First-principles data

Calculations on CaZn₂P₂ (space group P3̄m1) with DFT (r2SCAN) yield a volume of 19 Å³ per atom. As measured, it has a volume of 19.31 Å³/atom (diffraction).
Calculations on Lu₂MnPt₂ (space group Immm) with DFT-PBEsol yield a magnetization M of 0.0 μB per atom.
Calculations on In₂TiBr₆ (space group P3̄1m) with r2SCAN+rVV10 yield a density ρ of 4.20 g cm⁻³, a ΔE vs. competing phases of 59 meV/atom and a cohesion energy of 3.16 eV per atom.
Calculations on LuAuBe4 (space group F-43m) with DFT (r2SCAN) yield an E_f of 0.0 eV per atom.
With DD-r2SCANH with spin-orbit coupling, we obtain for Re₃S₂Br₅ (space group R3) a calculated electronic band gap of 3.2 eV.
Calculations on MnTi₅Ta₂O₁₆ (space group Pmmm) with r2SCAN+U yield an E_f of -3.2 eV per atom.
Calculations on NaCuZnS₂ (space group P3m1) with DFT (r2SCAN) yield an E_f of -0.9 eV per atom.
With hybrid DFT (HSE06), we obtain for Sm₄Fe₃TiO₁₂ (space group P1̄) (remark: 4f levels left out) a calculated direct band gap of 1.78 eV.
With DFT (r2SCAN), we obtain for NaLaS₄ (space group C2) an E_f of -1.4 eV per atom.
Calculations on MgZn(CN2)2 (space group R-3m) with r2SCAN+rVV10 yield a magnetization M of 0.0 μB per atom.
With r2SCAN+U, we obtain for VReBr₆ (space group R3̄) a density ρ of 5.60 g cm⁻³.
With DFT-PBE, we obtain for MgBeSi₂N₄ (space group Pc) an E_f of -1.1 eV per atom.